Computed values

r2SCAN predicts that PtGeTe (Pmn21, #31) has a computed band gap of 0.0 eV.
HSE06 predicts that Al4PBiSb2 (R3m) has a computed band gap of 0.4 eV.
HSE06 predicts that Sn3O4 (P21/c) has a computed band gap of 2.5 eV. In the lab, Sn3O4 (P21/c) shows a band gap of 2.61 eV (nanostructure, diffuse reflectance).
HSE06+D3 predicts that VSeBr (P21/m, #11) (under 6 GPa pressure) has a computed band gap of 1.0 eV.